Crystal, Symmetry, Case, experiment, Method, Remark, Result
CdNa2O2, No. 139, -, -, r2SCAN, -, mean lattice thermal conductivity at 300 K 5.284 W/(m K); lattice thermal conductivity across the c axis at 300 K 4.803 W/(m K); lattice thermal conductivity along the c axis at 300 K 6.246 W/(m K); mean lattice thermal conductivity at 300 K with a single isotope of each element 5.355 W/(m K)
SnOsTaLi, No. 216, -, -, r2SCAN, -, mean lattice thermal conductivity at 300 K 20.16 W/(m K); mean lattice thermal conductivity at 300 K with a single isotope of each element 21.07 W/(m K)
zircon-type VScO4, -, -, -, PET-MAD-S 1.6 (machine-learned potential), -, mean lattice thermal conductivity at 300 K 4.176 W/(m K); lattice thermal conductivity across the c axis at 300 K 4.044 W/(m K); lattice thermal conductivity along the c axis at 300 K 4.441 W/(m K); mean lattice thermal conductivity at 300 K with a single isotope of each element 4.181 W/(m K)
InSb, -, +2.4% uniaxial deformation along [001], "unstrained InSb (F-43m): thermal conductivity = 16 W/(m K) (300 K, lattice part), thermal conductivity = 17 W/(m K) (273 K), thermal conductivity = 17.5 W/(m K) (polycrystal, 300 K, less the electrons' part)", PET-OMat-S (machine-learned potential), -, mean lattice thermal conductivity at 300 K 11.03 W/(m K); lattice thermal conductivity across the c axis at 300 K 10.71 W/(m K); lattice thermal conductivity along the c axis at 300 K 11.67 W/(m K); mean lattice thermal conductivity at 300 K with a single isotope of each element 11.08 W/(m K)
CdTe, -, +3% uniaxial deformation along [110], unstrained CdTe (F-43m): thermal conductivity = 7.5 W/(m K) (300 K), PET-OMat-S (machine-learned potential), doubtful, mean lattice thermal conductivity at 300 K 5.351 W/(m K); mean lattice thermal conductivity at 300 K with a single isotope of each element 5.435 W/(m K)
YAgTe2, P3m1, -, -, PBEsol, doubtful, mean lattice thermal conductivity at 300 K 1.214 W/(m K); lattice thermal conductivity across the c axis at 300 K 1.394 W/(m K); mean lattice thermal conductivity at 300 K with a single isotope of each element 1.216 W/(m K)
AlGaIn2P4, No. 38, -, -, PET-OMAD-S (machine-learned potential), -, mean lattice thermal conductivity at 300 K 31.97 W/(m K); mean lattice thermal conductivity at 300 K with a single isotope of each element 32.32 W/(m K)
Al5InAs6, No. 156, -, -, PET-OMat-S (machine-learned potential), -, mean lattice thermal conductivity at 300 K 23.34 W/(m K); lattice thermal conductivity across the c axis at 300 K 28.74 W/(m K); lattice thermal conductivity along the c axis at 300 K 12.54 W/(m K); mean lattice thermal conductivity at 300 K with a single isotope of each element 23.35 W/(m K)
1T-HfSe2, No. 164, -, -, r2SCAN+D3(BJ), -, mean lattice thermal conductivity at 300 K 8.276 W/(m K); lattice thermal conductivity across the c axis at 300 K 11.41 W/(m K); lattice thermal conductivity along the c axis at 300 K 2.006 W/(m K); mean lattice thermal conductivity at 300 K with a single isotope of each element 8.363 W/(m K)
In5AgSe8, No. 111, -, -, PET-MAD-S 1.6 (machine-learned potential), -, mean lattice thermal conductivity at 300 K 1.963 W/(m K); lattice thermal conductivity across the c axis at 300 K 2.429 W/(m K); lattice thermal conductivity along the c axis at 300 K 1.030 W/(m K); mean lattice thermal conductivity at 300 K with a single isotope of each element 1.978 W/(m K)
ordered Mg0.5Cd0.5Se, No. 160, -, -, PET-OMat-S (machine-learned potential), -, mean lattice thermal conductivity at 300 K 7.834 W/(m K); lattice thermal conductivity across the c axis at 300 K 8.311 W/(m K); lattice thermal conductivity along the c axis at 300 K 6.879 W/(m K); mean lattice thermal conductivity at 300 K with a single isotope of each element 8.108 W/(m K)
ScAlN2, R3m, at 6 GPa, -, PET-OMAD-S (machine-learned potential), -, mean lattice thermal conductivity at 300 K 90.24 W/(m K); lattice thermal conductivity across the c axis at 300 K 106.5 W/(m K); lattice thermal conductivity along the c axis at 300 K 57.79 W/(m K); mean lattice thermal conductivity at 300 K with a single isotope of each element 90.33 W/(m K)
Al3PAsSb, C2221, at 1.5 GPa, -, PET-OMat-S+D3(BJ) (machine-learned potential), -, mean lattice thermal conductivity at 300 K 25.53 W/(m K); mean lattice thermal conductivity at 300 K with a single isotope of each element 25.83 W/(m K)
ordered Si0.25Ge0.75O2, No. 10, -, -, PET-MAD-S 1.6 (machine-learned potential), -, mean lattice thermal conductivity at 300 K 35.64 W/(m K); mean lattice thermal conductivity at 300 K with a single isotope of each element 37.39 W/(m K)
ordered AlP0.5Sb0.5, No. 26, pressurized to 2 GPa, -, PET-MAD-S 1.6 (machine-learned potential), -, mean lattice thermal conductivity at 300 K 29.10 W/(m K); mean lattice thermal conductivity at 300 K with a single isotope of each element 29.55 W/(m K)
AlB4N5, No. 82, pressurized to 6 GPa, -, PET-OMAD-S (machine-learned potential), -, mean lattice thermal conductivity at 300 K 178.8 W/(m K); lattice thermal conductivity across the c axis at 300 K 180.3 W/(m K); lattice thermal conductivity along the c axis at 300 K 175.8 W/(m K); mean lattice thermal conductivity at 300 K with a single isotope of each element 191.3 W/(m K)
beta-TeO3, -, -2% isotropic strain within the (0001) plane, -, PET-MAD-S 1.6+D3(BJ) (machine-learned potential), -, mean lattice thermal conductivity at 300 K 69.86 W/(m K); lattice thermal conductivity across the c axis at 300 K 59.76 W/(m K); lattice thermal conductivity along the c axis at 300 K 90.05 W/(m K); mean lattice thermal conductivity at 300 K with a single isotope of each element 73.15 W/(m K)
Hg2MgSe2Te, No. 36, -, -, r2SCAN, -, mean lattice thermal conductivity at 300 K 0.469 W/(m K); mean lattice thermal conductivity at 300 K with a single isotope of each element 0.474 W/(m K)
chalcopyrite InAgTe2, -, -, "thermal conductivity = 1.5 W/(m K) (chalcopyrite), thermal conductivity = 1.55 W/(m K) (chalcopyrite)", PET-OMAD-S (machine-learned potential), -, mean lattice thermal conductivity at 300 K 2.425 W/(m K); lattice thermal conductivity across the c axis at 300 K 2.436 W/(m K); lattice thermal conductivity along the c axis at 300 K 2.404 W/(m K); mean lattice thermal conductivity at 300 K with a single isotope of each element 2.435 W/(m K)
BaSO3, No. 11, -, -, PET-OMat-S+D3(BJ) (machine-learned potential), -, mean lattice thermal conductivity at 300 K 2.265 W/(m K); mean lattice thermal conductivity at 300 K with a single isotope of each element 2.284 W/(m K)
ZnO, -, -, "thermal conductivity = 54 W/(m K) (hexagonal, 300 K, mean over crystal axes), thermal conductivity = 54 W/(m K) (single crystal, along c, 300 K)", r2SCAN, -, mean lattice thermal conductivity at 300 K 49.19 W/(m K); lattice thermal conductivity along the c axis at 300 K 52.36 W/(m K); mean lattice thermal conductivity at 300 K with a single isotope of each element 54.82 W/(m K)
ZnCN2, No. 166, -, -, r2SCAN, doubtful: two programs disagree under PBEsol, mean lattice thermal conductivity at 300 K 5.265 W/(m K); lattice thermal conductivity across the c axis at 300 K 4.256 W/(m K); lattice thermal conductivity along the c axis at 300 K 7.283 W/(m K); mean lattice thermal conductivity at 300 K with a single isotope of each element 5.299 W/(m K)
ordered In0.5Al0.5P, No. 156, -1.5% isotropic strain within the (0001) plane, -, PET-MAD-S 1.6+D3(BJ) (machine-learned potential), -, mean lattice thermal conductivity at 300 K 38.68 W/(m K); lattice thermal conductivity across the c axis at 300 K 44.53 W/(m K); lattice thermal conductivity along the c axis at 300 K 26.99 W/(m K); mean lattice thermal conductivity at 300 K with a single isotope of each element 38.83 W/(m K)
ordered Cd0.6Hg0.4Te, No. 119, -, -, r2SCAN, doubtful: two programs disagree under PBEsol, mean lattice thermal conductivity at 300 K 1.202 W/(m K); lattice thermal conductivity across the c axis at 300 K 1.286 W/(m K); mean lattice thermal conductivity at 300 K with a single isotope of each element 1.205 W/(m K)